DFT results

Within PBE0, Al<sub>2</sub>Mg<sub>2</sub>Se<sub>5</sub> (space group #164) is found to have a calculated lowest direct bandgap of 2.882 eV.

C<sub>2</sub>H<sub>8</sub>ClN<sub>5</sub>O (space group #2) was studied in optB88-vdW, where its calculated lowest direct bandgap equals 4.513 eV.

Within evGW0@PBEsol, Ba<sub>3</sub>GeO (space group #62) (shear strain of +3.6% between the [001] and [100] directions) is found to have a calculated lowest direct bandgap of 0.418 eV. As measured, Ba3GeO (Pnma) has an optical gap of 0.58 eV (at an unstated temperature, by diffuse reflectance, on a polycrystal).

tetragonal TlInTe2 (space group I4/mcm) (-1% biaxial strain in the (100) plane) was studied in LDA, where its calculated lowest direct bandgap equals 0.541 eV.